Simulation summary

Cl_{Se} in rhombohedral SSeSn₂ (R3̄m) (14.3% Cl doping) was studied in DFT-PBEsol, where its a equals 4.151 Å, its lattice constant c equals 20.51 Å, its mean dopant–neighbour distance over the 6 closest atoms equals 3.068 Å and its relative change in volume per atom equals 2.054 %. Within MS2, the (110) facet of cubic FeMn (Pm3̄m) (5.9 Å thin film) (remark: doubtful: the cells may differ in a second way, such as a distortion that only some of them made, so their differences needn't come from the stated change) is found to have a density of states within about 0.2 eV of the Fermi energy of 1.012 states/eV per atom. Within DFT (LDA), O substituting for N (next to 4 Sc) in InSc2N3 (P3m1) (8.33% O) is found to have an a of 3.448 Å, a lattice constant c of 8.321 Å, a mean dopant–neighbour distance over the 4 closest atoms of 2.109 Å and a relative change in volume per atom of 0.042 %. Sb_{Te} (q = 0) in trigonal LiSbTe₂ (P3̄m1) (36-site supercell, all Δμ = 0 relative to the elemental phases) was studied in DFT (r2SCAN) (remark: doubtful: it includes the strain energy of another functional's geometry), where its formation energy E_f equals 0.92 eV. rhombohedral CdSSeZn (R3m) was studied in PBE+D3(BJ), where its computed E_g (direct) equals 1.119 eV. When Cd0.5Zn0.5S0.5Se0.5 (wurtzite, P63mc) is measured, the band gap is 2.43 eV (film, 300 K, optical transmission). V_{Si} (q = 0) (next to 3 Ge, 5 Mo and 2 Si) in orthorhombic GeMo₃Si₅ (Fmm2) (27-site supercell, all Δμ = 0 relative to the elemental phases) was studied in r2SCAN+SOC (remark: doubtful: it includes the strain energy of another functional's geometry), where its formation energy E_f equals 2.68 eV. The (100) facet of tetragonal CdS₃Zn₂ (I4̄m2) (5.9 Å thin film) was studied in RPBE (remark: doubtful: it includes the strain energy of another functional's geometry), where its surface formation energy equals 0.40 J m⁻². monoclinic Cu₅Mn (P2/m) was studied in SevenNet-0 (machine-learned potential), where its E_f equals 0.09 eV/atom. The (112̄0) facet of rhombohedral CdPbSSe (R3m) (8.1 Å thin film) was studied in DFT-PBEsol, where its electron affinity χ equals 3.33 eV. In_{K} (q = 0) in rhombohedral InKS₂ (R3̄m) (28-site supercell, all Δμ = 0 relative to the elemental phases) was studied in SevenNet-l3i5+D3(BJ) (machine-learned potential), where its formation energy E_f equals 2.07 eV. Within DFT-PBE, a neutral Cu vacancy (8-fold site) in BaCu3Ga4 (P4/mmm) (32-atom cell) is found to have a density of states within about 0.4 eV of the Fermi energy of 0.459 states/eV per atom. V_{Sb} (q = 0) in orthorhombic FeO₄Sb (F222) (36 atoms per supercell) was studied in DFT-PBE, where its net magnetic moment of the simulation cell (spin only) equals 1 μ_B and its highest spin moment of any atom equals 3.565 μ_B. monoclinic Ge₂PdPt₃Si₂ (Pm) was studied in PET-OMat-S (machine-learned potential), where its Voigt–Reuss–Hill shear modulus equals 52.46 GPa, its Young's modulus E in the Hill approximation equals 140.9 GPa, its highest Γ-point phonon frequency of the simulation cell equals 368.1 cm-1 and its Pt₂GeSi–Pd₂GeSi mixing energy (Pm endmembers as reference) equals -0.953 meV/atom. The (100) facet of rutile O₂Ti (P4₂/mnm) (9.2 Å thin film) was studied in DFT-PBEsol, where its surface formation energy equals 0.81 J m⁻². In the lab, O2Ti (rutile, P42/mnm) shows a mean surface energy of 2.2 J/m² (calorimetry). Fe_{V} in cubic F₆KNaV (F4̄3m) (1 out of 4) was studied in MS2 (remark: doubtful), where its density of states within about 0.4 eV of the Fermi energy equals 0.465 states/eV per atom and its spin polarisation near the Fermi level equals 52.92 %. The (110) facet of cubic CoMoSi (F4̄3m) (7.8 Å thin film) was studied in DFT-PBE (remark: doubtful: the gap is so narrow that the bands may be crossed or inverted), where its computed band gap equals 0.04 eV. O substituting for N (site 1 of 2) in beta-Si3N4 (P63/m) (1 in 16) was studied in PBEsol+D3(BJ) (remark: doubtful: it includes the strain energy of another functional's geometry), where its energy of substitution equals 1.23 eV. Within HSE06@PBE, a freestanding sheet of monoclinic GeO₄Sn₂Zn (Pm) (1 layer thick) is found to have a computed E_g (direct) of 3.287 eV. The (010) facet of orthorhombic AlGa₂N₃ (Imm2) (19.1 Å thin film) was studied in DFT-PBE, where its surface formation energy equals 1.72 J m⁻². Within DFT (LDA), Nb_{Mo} in orthorhombic MoSi₂ (Fmmm) (1-in-9 doping, with +0.75% equibiaxial strain parallel to (110)) (remark: doubtful: it includes the strain energy of another functional's geometry) is found to have an energy of substitution of 0.07 eV. triclinic CdIn₂S₃Se (P1) was studied in DFT (r2SCAN), where its theoretical density equals 4.547 g/cm³, its avg. NN distance r_NN equals 2.506 Å, its a equals 5.763 Å, its b-axis length equals 5.805 Å, its lattice constant c equals 6.917 Å and its mean Se–neighbor distance (3 nearest neighbors) equals 2.616 Å. The (001) facet of orthorhombic N₃Sc₂Y (Immm) (14.7 Å thin film) was studied in DFT-PBEsol, where its avg. NN distance r_NN equals 2.196 Å, its separation of the film's two opposite outermost atomic planes equals 12.96 Å and its shortest nearest-neighbor distance equals 2.127 Å. Within DFT (r2SCAN), RuRhAl2 (P4/mmm) is found to have a density of states within about 0.2 eV of the Fermi energy of 0.362 states/eV per atom and a Fermi velocity averaged over the Fermi surface of 6.128 10⁵ m/s. Within DFT (LDA), P_{As} (next to 3 Al and 1 Ga) in CuPt-ordered AlAs₂Ga (1 out of 14) is found to have an a of 3.970 Å, a lattice constant c of 19.45 Å, a mean dopant–neighbour distance over the 4 closest atoms of 2.366 Å and a relative change in volume per atom of -0.809 %.